Calculated properties

Formula & Space group & Method & Remark & Result & measured \\
\hline
AgGaS2 & Pna21 & DFT (r2SCAN) & - & highest phonon frequency 392 cm-1; highest longitudinal phonon frequency at gamma 392 cm-1; mean phonon frequency 194 cm-1; Debye temperature of the mean phonon frequency 372 K; widest phonon gap 42 cm-1; zero point energy 36.1 meV/atom & AgGaS2 (I-42d): Debye temperature 255 K \\
HgINO$_3$ & Pnma & r2SCAN+rVV10 & - & highest phonon frequency 1423 cm-1; highest longitudinal phonon frequency at gamma 1419 cm-1 & - \\
Bi$_2$Ca$_2$CsRb & P4mm & r2SCAN+rVV10 & - & highest phonon frequency 220 cm-1; mean phonon frequency 91 cm-1; Debye temperature of the mean phonon frequency 175 K; widest phonon gap 43 cm-1; zero point energy 17.0 meV/atom; isochoric specific heat at 298 K 0.204 J/(g K) & - \\
CaSc$_2$Se$_4$ & P2/m & r2SCAN+rVV10 & - & highest phonon frequency 317 cm-1; highest longitudinal phonon frequency at gamma 317 cm-1; mean phonon frequency 164 cm-1; Debye temperature of the mean phonon frequency 314 K; widest phonon gap 0 cm-1; zero point energy 30.4 meV/atom & - \\
La$_2$MnNiO$_6$ & P2$_1$/c & r2SCAN+U & - & highest phonon frequency 678 cm-1; mean phonon frequency 325 cm-1; Debye temperature of the mean phonon frequency 624 K; widest phonon gap 32 cm-1; zero point energy 60.5 meV/atom; isochoric specific heat at 298 K 0.408 J/(g K) & - \\
KNaSe & Pnma & r2SCAN+rVV10 & - & highest phonon frequency 218 cm-1; highest longitudinal phonon frequency at gamma 218 cm-1; mean phonon frequency 127 cm-1; Debye temperature of the mean phonon frequency 243 K; widest phonon gap 9 cm-1; zero point energy 23.6 meV/atom & - \\
cubic double perovskite Ba$_2$O$_6$WZn & - & DFT (r2SCAN) & - & highest phonon frequency 813 cm-1; mean phonon frequency 299 cm-1; Debye temperature of the mean phonon frequency 573 K; widest phonon gap 102 cm-1; zero point energy 55.6 meV/atom; isochoric specific heat at 298 K 0.329 J/(g K) & - \\
HoK$_3$O$_7$Si$_2$ & P6$_3$/mcm & DFT (r2SCAN) & - & highest phonon frequency 1061 cm-1; mean phonon frequency 378 cm-1; Debye temperature of the mean phonon frequency 725 K; widest phonon gap 175 cm-1; zero point energy 70.3 meV/atom; isochoric specific heat at 298 K 0.537 J/(g K) & - \\
AgF$_3$Zn & R$\bar{3}$ & DFT (r2SCAN) & - & highest phonon frequency 446 cm-1; highest longitudinal phonon frequency at gamma 446 cm-1; mean phonon frequency 209 cm-1; Debye temperature of the mean phonon frequency 401 K; widest phonon gap 8 cm-1; zero point energy 38.9 meV/atom & - \\
B1 LaN & - & DFT (r2SCAN) & has imaginary modes; may be too low, without LO-TO splitting & highest phonon frequency 511 cm-1 & - \\
α-FeSi$_2$ & - & DFT (r2SCAN) & - & highest phonon frequency 557 cm-1; mean phonon frequency 304 cm-1; Debye temperature of the mean phonon frequency 583 K; widest phonon gap 82 cm-1; zero point energy 56.5 meV/atom; isochoric specific heat at 298 K 0.554 J/(g K) & FeSi2 (Cmce): Debye temperature 630 K (0 K, calorimetric, heat capacity) \\
Be$_2$MgS$_3$ & Cc & DFT (r2SCAN) & - & highest phonon frequency 621 cm-1; highest longitudinal phonon frequency at gamma 621 cm-1; mean phonon frequency 340 cm-1; Debye temperature of the mean phonon frequency 653 K; widest phonon gap 23 cm-1; zero point energy 63.3 meV/atom & - \\
As$_3$Sr$_2$Zn$_2$ & C2/m & DFT (r2SCAN) & - & highest phonon frequency 241 cm-1; mean phonon frequency 132 cm-1; Debye temperature of the mean phonon frequency 254 K; widest phonon gap 12 cm-1; zero point energy 24.6 meV/atom; isochoric specific heat at 298 K 0.317 J/(g K) & - \\
Ag2HgSnTe2S2 & C2 & r2SCAN+rVV10 & may be too low, without LO-TO splitting & highest phonon frequency 330 cm-1 & - \\
C$_2$CaF$_6$O$_6$S$_2$ & R$\bar{3}$ & r2SCAN+rVV10 & - & highest phonon frequency 1311 cm-1; highest longitudinal phonon frequency at gamma 1311 cm-1; mean phonon frequency 514 cm-1; Debye temperature of the mean phonon frequency 985 K; widest phonon gap 254 cm-1; zero point energy 95.5 meV/atom & - \\
Mn3B7O13I & F-43c & r2SCAN+U & - & highest phonon frequency 1256 cm-1; mean phonon frequency 592 cm-1; Debye temperature of the mean phonon frequency 1136 K; widest phonon gap 6 cm-1; zero point energy 110.2 meV/atom; isochoric specific heat at 298 K 0.580 J/(g K) & - \\
Fr$_2$O$_{12}$SrV$_4$ & P4/mmm & r2SCAN+U & - & highest phonon frequency 1031 cm-1; highest longitudinal phonon frequency at gamma 1020 cm-1; mean phonon frequency 357 cm-1; Debye temperature of the mean phonon frequency 686 K; widest phonon gap 127 cm-1; zero point energy 66.5 meV/atom & - \\
F$_6$HfRb$_2$ & P$\bar{3}$m1 & DFT (r2SCAN) & - & highest phonon frequency 590 cm-1; mean phonon frequency 210 cm-1; Debye temperature of the mean phonon frequency 404 K; widest phonon gap 192 cm-1; zero point energy 39.1 meV/atom; isochoric specific heat at 298 K 0.429 J/(g K) & - \\
Bi$_2$MnO$_6$Ti & R3 & r2SCAN+U & - & highest phonon frequency 671 cm-1; highest longitudinal phonon frequency at gamma 671 cm-1; mean phonon frequency 295 cm-1; Debye temperature of the mean phonon frequency 565 K; widest phonon gap 16 cm-1; zero point energy 54.8 meV/atom & - \\
Fr1 I3 Zn1 & Cmc2$_1$ & r2SCAN+rVV10 & - & highest phonon frequency 211 cm-1; highest longitudinal phonon frequency at gamma 211 cm-1; mean phonon frequency 78 cm-1; Debye temperature of the mean phonon frequency 149 K; widest phonon gap 35 cm-1; zero point energy 14.5 meV/atom & - \\
Ge$_2$W & Pnma & DFT (r2SCAN) & - & highest phonon frequency 286 cm-1; mean phonon frequency 189 cm-1; Debye temperature of the mean phonon frequency 362 K; widest phonon gap 0 cm-1; zero point energy 35.1 meV/atom; isochoric specific heat at 298 K 0.211 J/(g K) & - \\
X2-Lu2SiO5 & C2/c & DFT (r2SCAN) & - & highest phonon frequency 1057 cm-1; highest longitudinal phonon frequency at gamma 1054 cm-1; mean phonon frequency 406 cm-1; Debye temperature of the mean phonon frequency 779 K; widest phonon gap 233 cm-1; zero point energy 75.5 meV/atom & - \\
FeH$_6$O$_6$P$_3$ & R$\bar{3}$ & r2SCAN+rVV10 & - & highest phonon frequency 2509 cm-1; mean phonon frequency 817 cm-1; Debye temperature of the mean phonon frequency 1567 K; widest phonon gap 1234 cm-1; zero point energy 151.9 meV/atom; isochoric specific heat at 298 K 0.806 J/(g K) & - \\
MgNiTb & Cmcm & DFT (r2SCAN) & - & highest phonon frequency 234 cm-1; mean phonon frequency 136 cm-1; Debye temperature of the mean phonon frequency 261 K; widest phonon gap 0 cm-1; zero point energy 25.3 meV/atom; isochoric specific heat at 298 K 0.297 J/(g K) & - \\